Simulation summary

[DFT (r2SCAN)] ZrCrP in #129: cell volume per atom = 15.4 Å3/atom
[DFT (r2SCAN)] hexagonal diamond Sn in P63/mmc: net magnetic moment μ = 0.00 μB/atom
[DFT (r2SCAN)] LiFeTiO4 in Imma: calculated E_g^dir = 1.35 eV
[DFT (r2SCAN)] Na2HfF6 in Fddd: net magnetic moment μ = 0.00 μB/atom
[DFT (PBE)] Mn4Ni3Sb4 in #215: ΔE_f = -0.09 eV/atom
[DD-r2SCANH with spin-orbit coupling] BaCa2As2 in #164: energy by which the lowest direct gap exceeds the band gap with the DD-r2SCANH functional = 0.17 eV
[hybrid DFT (HSE06)] KPd2O3 in R-3m: calculated VBM–CBM gap = 1.82 eV
[DFT (r2SCAN)] Hg3V2O8 in R-3m: calculated VBM–CBM gap = 1.71 eV
[DFT (r2SCAN)] Cs4CaCr3Cl12 in Im-3: ΔE_f = -2.02 eV/atom
[hybrid DFT (HSE06)] RbBeP in #63: calculated E_g^dir = 2.03 eV
[DFT (r2SCAN)] NaLiMnO2 in #156: cell volume per atom = 11.1 Å3/atom
[r2SCAN+rVV10] RbBr5 in I4/mmm: mass density = 3.43 g/cm^3, cohesive energy (E_coh) = 2.01 eV/atom
[DFT (PBE)] half-Heusler ZrNiSn in #216: net magnetic moment μ = 0.00 μB/atom
[DFT (r2SCAN)] Zr4NiPd in #97: cell volume per atom = 19.3 Å3/atom
[DFT (r2SCAN)] B2 RhSi: cell volume per atom = 12.9 Å3/atom [expt.: RhSi (P21/c): volume 13.04 Å³/atom (diffraction)]
[DFT (PBE)] perovskite NaCoF3: mass density = 3.78 g/cm^3, formation energy with respect to competing phases = -13 meV/atom, cohesive energy (E_coh) = 4.06 eV/atom